Compound & Space group & Case & expt. & Method & Remark & Result \\
\hline
CsNaTeSe & P3m1 & - & - & DFT (PBEsol) & - & atomic volume 38.9 Å³/atom \\
CrRhPd6 & P4/mmm & - & - & DFT (PBEsol) & doubtful & atomic volume 14.2 Å³/atom \\
alpha-YSF & - & - & YSF (P63/mmc): volume 19.88 Å³/atom (diffraction) & DFT (PBEsol) & - & atomic volume 15.8 Å³/atom \\
FeCo$_2$B & Pnma & - & - & r2SCAN meta-GGA & - & maximum first-shell Fe–neighbour separation r$_{max}$ 2.144 Å \\
Sr$_4$Hf$_3$O$_{10}$ & I4/mmm & - & - & MACE-MPA-0 (machine-learned potential) & - & G$_{VRH}$ 84.02 GPa; E$_{VRH}$ 210.9 GPa; elastic tensor component C$_{11}$ 295.8 GPa; elastic tensor component C$_{12}$ 63.61 GPa; elastic tensor component C$_{13}$ 75.97 GPa; elastic tensor component C$_{33}$ 270.1 GPa \\
InGaP$_2$ & P3m1 & biaxial ε$_∥$ = -1.5%, (0001) plane & - & r2SCAN meta-GGA & - & strain energy 5.896 meV per atom; ⟨σ$_∥$⟩ (tension positive) -2.704 GPa \\
Pd$_9$NiAg$_2$ & P4/mmm & biaxial ε$_∥$ = -1%, (001) plane & - & DFT (PBEsol) & - & atomic volume 14.5 Å³/atom \\
TaMoCo$_8$Al$_2$ & P3m1 & - & - & HSE06 hybrid DFT & - & calculated band gap 0.00 eV \\